First-principles data

compound & symmetry & system & observed & theory & remark & result \\
\hline
BeSSeTeZn$_2$ & C2, monoclinic & - & - & WC & doubtful: it includes the strain energy of another functional's geometry & energy of mixing from BeZn2SSe2 and BeZn2STe2 in the Imm2 structure 8.466 meV/atom \\
B$_8$NbV & C2/m, monoclinic & external pressure of 6 GPa & - & DFT (r2SCAN) & - & density of states within about 0.2 eV of the Fermi level 0.304 states/eV per atom \\
ordered Mg$_{0.25}$Hg$_{0.25}$Zn$_{0.5}$Se & I$\bar{4}$2m, tetragonal & - & - & DFT (PBEsol) & - & elastic constant C13 48.56 GPa; elastic constant C33 77.33 GPa; elastic constant C44 27.58 GPa; Poisson's ratio (Hill average) 0.340; longitudinal speed of sound in a polycrystal 3.842 km/s; transverse speed of sound in a polycrystal 1.890 km/s \\
Al$_2$BP$_3$ & P3m1, trigonal & - & - & AM05 & - & calculated band gap 0.98 eV \\
Pb5ZnS5Te & Cm & - & - & DFT (r2SCAN) & - & lattice constant a 24.24 Å; lattice constant b 4.222 Å; lattice constant c 6.806 Å; density 6.881 g/cm³; mean distance to the nearest neighbour 2.631 Å; β of the conventional cell 105.7 ° \\
PtS$_3$Se$_3$Sn$_2$ & Cm, monoclinic & external pressure of 2 GPa & - & DFT (LDA) & doubtful: it relaxed to a cell whose proportions differ from the given one's by over 8% & volume 20.7 Å³/atom \\
La$_4$S$_3$Sn & I4/mmm, tetragonal & - & - & DFT (PBEsol) & - & elastic Debye temperature 283.5 K \\
MgAgZn2 & P4/mmm & on the lattice of MgPdZn2 & - & DFT (r2SCAN) & doubtful & resistivity times mean free path, ρλ (in the basal plane) 7.930 10⁻¹⁶ Ω m² \\
CaZnAg4 & F-43m & - & - & MACE-MPA-0 (machine-learned potential) & - & volume 20.6 Å³/atom \\
ordered Hf$_{0.5}$Ti$_{0.5}$SeTe & P$\bar{3}$m1, trigonal & - & - & HSE06+D3(BJ) & - & volume 23.7 Å³/atom \\
NV$_2$Zr & Cmmm, orthorhombic & - & - & DFT (PBEsol) & - & volume 13.0 Å³/atom \\
CdHg3O4 & Pm & +1% biaxial strain in the (010) plane & - & optB86b-vdW & - & calculated smallest direct gap 0.896 eV \\
Ge$_3$PbSi$_3$Sn & Pm, monoclinic & ε$_{biax}$ = +1.6% in the (001) plane, all other strains zero & - & DFT (r2SCAN) & - & energy relative to the unstrained cell 6.238 meV/atom; mean in-plane stress, positive in tension 2.348 GPa \\
Cd7Se6Te & R3m & - & - & hybrid DFT (HSE06) & - & formation energy -0.74 eV/atom \\
ordered ScZr$_{0.5}$Ti$_{0.5}$In & P$\bar{3}$m1, trigonal & - & - & DFT (PBEsol) & - & calculated band gap 0.00 eV \\
Ta4Pd & I4/mmm & - & - & HSE12s & - & lowest optical phonon at the zone centre (negative if imaginary) 88.66 cm⁻¹ \\
Cu$_2$Pt & P$\bar{3}$m1, trigonal & - & - & hybrid DFT (HSE06) & - & lowest optical phonon at the zone centre (negative if imaginary) 76.71 cm⁻¹ \\
Cu$_4$ScTiZr$_6$ & I4mm, tetragonal & biaxial ε$_∥$ = -1.2%, (001) plane & - & DFT (PBEsol) & - & lowest optical phonon at the zone centre (negative if imaginary) 76.65 cm⁻¹ \\
ordered ScSb$_{0.2}$As$_{0.8}$ & Immm, orthorhombic & - & - & PET-OMAD-S (machine-learned potential) & without LO-TO splitting & highest zone-center phonon 294 cm-1 \\
zircon LuO$_4$V & - & [001] axis strained uniaxially by -1.2% & unstrained LuO4V (I41/amd): volume = 12.80 Å³/atom (298 K, diffraction) & PET-MAD-S 1.6 (machine-learned potential) & - & volume 12.7 Å³/atom \\
Pt$_2$RhZn & Cmmm, orthorhombic & ε$_{biax}$ = -4.5% in the (001) plane, all other strains zero & - & DFT (PBEsol) & without LO-TO splitting & highest zone-center phonon 295 cm-1 \\
CaLa$_2$O$_6$Ti & R$\bar{3}$, rhombohedral & - & - & r2SCANh & - & volume 13.5 Å³/atom \\
Al$_6$Cu$_2$FeRu$_3$ & I4mm, tetragonal & - & - & DFT (PBEsol) & - & density of states within about 0.4 eV of the Fermi level 0.566 states/eV per atom; shear modulus (Hill average) 100.6 GPa; Young's modulus (Hill average) 253.8 GPa; highest zone-centre vibration of the computed cell 379.6 cm⁻¹; energy of mixing from Fe2CuAl3 and Ru2CuAl3 in the P4/mmm structure 11.31 meV/atom; Poisson's ratio (Hill average) 0.262 \\
NiRhRu$_2$ & P2/m, monoclinic & - & - & hybrid DFT (HSE06) & - & calculated band gap 0.00 eV \\
Bi2Te3 & R-3c & - & Bi2Te3 (R-3m): volume = 33.87 Å³/atom (diffraction) & MACE-MPA-0+D3(BJ) (machine-learned potential) & - & volume 36.6 Å³/atom \\
4H-S$_2$Sn & - & under +5.4% shear between [0001] and [1$\bar{1}$00] & unstrained S2Sn (P-3m1): smallest direct gap = 2.88 eV (optical measurement) & B3LYP & - & calculated smallest direct gap 2.985 eV \\
Hf$_2$S$_6$Sn & P$\bar{3}$m1, trigonal & external pressure of 0.5 GPa & - & HSE06+D3 & - & lattice constant a 3.618 Å; lattice constant c 17.82 Å; density 5.492 g/cm³; mean distance to the nearest neighbour 2.537 Å; shortest distance from S to its first shell of neighbours 2.531 Å; longest distance from S to its first shell of neighbours 2.547 Å \\
alpha-PbO2-type CaCl$_2$ & - & - & CaCl2 (Pnnm): formation enthalpy = -795.4 kJ/mol (298 K) & DFT (LDA) & - & formation energy -2.63 eV/atom \\
AgBaCdPd & R3m, rhombohedral & constrained to the BaPdAgIn lattice & - & hybrid DFT (HSE06) & - & density of states within about 0.2 eV of the Fermi level 0.409 states/eV per atom; mean Fermi velocity 6.439 10⁵ m/s \\
Se$_8$Sn$_3$Zr & P2/m, monoclinic & - & - & rVV10 & without LO-TO splitting & highest zone-center phonon 229 cm-1 \\
AgHg$_2$InS$_4$ & I$\bar{4}$2m, tetragonal & - & - & DFT (PBEsol) & doubtful & lattice thermal conductivity across the c axis at 300 K 1.038 W/(m K) \\
Dy$_{2}$CN$_{2}$O$_{2}$ & P$\bar{3}$m1 & using the La$_{2}$CN$_{2}$O$_{2}$ cell parameters & - & MS0 & - & density of states within about 0.2 eV of the Fermi level 1.441 states/eV per atom; spin polarisation near the Fermi level -100 %; largest spin moment on one atom 4.721 μB \\